vdW-DF-cx predicts that hexagonal SrMgGe4 in P6/mmm (remark: doubtful) has a DOS within ~0.2 eV of E_F of 0.397 states/eV per atom.

HSE06 predicts that orthorhombic MgHgTe2 in Pmn2_1 ([010] axis strained uniaxially by +0.75%) has an average volume per atom of 34.6 Å3/atom.

r2SCAN predicts that tetragonal V5WFe4 in P4/mmm (remark: doubtful; without LO-TO splitting) has a highest Γ-point phonon frequency of 312 1/cm.

HSE06+D3(BJ) predicts that hexagonal Ta2WMoSe8 in P-6m2 has a DOS within ~0.4 eV of E_F of 0.267 states/eV per atom.

PBEsol+SOC gives BaAgAl3 in I4mm a DOS within ~0.2 eV of E_F of 0.464 states/eV per atom.

HSE06 gives K2Na2PoSe in P4/nmm a lowest optical phonon frequency at Γ (imaginary shown as negative) of 30.74 1/cm.

CHGNet 0.3.0 (machine-learned potential) predicts that B-Ta2O5 (+2% (100) biaxial strain) has an average volume per atom of 12.8 Å3/atom. In the lab, unstrained Ta2O5 (Pmmm) shows a volume of 12.73 Å³/atom (diffraction).

evGW0@r2SCAN predicts that rhombohedral K2MnGeF6 in R-3 (-1% (0001) biaxial strain) has a calculated E_g of 5.60 eV.